{"formula": "MgCdZn2S3Se", "sg": "Cm, no. 8", "xc": "PET-OMAD-S (machine-learned potential)", "cell volume per atom [Å3/atom]": 22.1}
{"formula": "ScZrN2", "sg": "P4/mmm, no. 123", "case": "-1% [110] uniaxial strain", "xc": "PBEsol", "cell volume per atom [Å3/atom]": 11.4}
{"formula": "MgCuGa", "sg": "P-62m", "xc": "r²SCAN+SOC", "cell volume per atom [Å3/atom]": 15.9}
{"formula": "CaNi2Ga", "sg": "P63/mmc", "xc": "r²SCAN+rVV10", "cell volume per atom [Å3/atom]": 17.5}
{"formula": "Hg3Se2Te", "sg": "P3m1, no. 156", "xc": "MS-B86bl", "cell volume per atom [Å3/atom]": 31.8}
{"formula": "ordered Ba0.25Ca0.75Se", "sg": "Pm-3m, no. 221", "xc": "PET-OMAD-S (machine-learned potential)", "cell volume per atom [Å3/atom]": 28.4}
{"formula": "ordered In0.8Ga0.2Sb", "sg": "Imm2, no. 44", "xc": "LDA", "cell volume per atom [Å3/atom]": 32.5}
{"formula": "GeO2", "sg": "Ama2, no. 40", "xc": "PBEsol", "cell volume per atom [Å3/atom]": 16.3, "measured": "GeO2 (P42/mnm): volume = 9.26 Å³/atom (diffraction)"}
{"formula": "Ca3SeC3", "sg": "Cmmm, no. 65", "case": "+0.5% [010] uniaxial strain", "xc": "r2SCAN", "cell volume per atom [Å3/atom]": 21.1}
{"formula": "Cs2Al2P2S", "sg": "C2/m, no. 12", "case": "(001) biaxial strain, ε = +1%", "xc": "PBEsol+D3(BJ)", "cell volume per atom [Å3/atom]": 26.3}
{"formula": "Hf2TiN", "sg": "Immm, no. 71", "xc": "r2SCAN", "cell volume per atom [Å3/atom]": 16.2}
{"formula": "In4P2AsSb", "sg": "P3m1, no. 156", "case": "pressurized to 1 GPa", "xc": "GFN1-xTB (tight binding)", "cell volume per atom [Å3/atom]": 28.2}